crystal & symmetry & case & theory & atomic volume [Å³/atom] & expt. \\
\hline
Zr₃Ta₆BC₂ & C2/m, no. 12 & - & HSE06 & 16.5 & - \\
Ta2CN & P3m1 & -1% biaxial strain in the (0001) plane & r2SCAN+rVV10 & 13.2 & - \\
1T-manganese diselenide & P3̄m1, no. 164 & - & r2SCAN+rVV10 & 20.9 & MnSe2 (Pa-3): volume 22.02 Å³/atom (diffraction) \\
La2O & P4/mmm & - & LDA & 22.1 & - \\
Li₃Cu₂ & Fmmm, no. 69 & - & PET-MAD-S 1.6 (machine-learned potential) & 15.0 & - \\
BaSrCuO₂Se & I4/mmm, no. 139 & - & PBEsol & 18.5 & - \\
TiCl3 & R-3 & at 3 GPa & LDA & 18.9 & TiCl3 (R-3) at ambient pressure: volume 24.04 Å³/atom (diffraction) \\
L21 HfNi₂Al & - & - & HSE06 & 13.9 & - \\
NiAl4Ga & P4/mmm & - & LAK & 16.7 & - \\
InBN₂ & I4̄2d, no. 122 & - & PBEsol & 9.5 & - \\
Cs₂MnI₅Br & I4mm, no. 107 & - & PET-OMat-S (machine-learned potential) & 43.5 & - \\
AlNO₄ & P2₁, no. 4 & - & HISS+SOC & 11.1 & - \\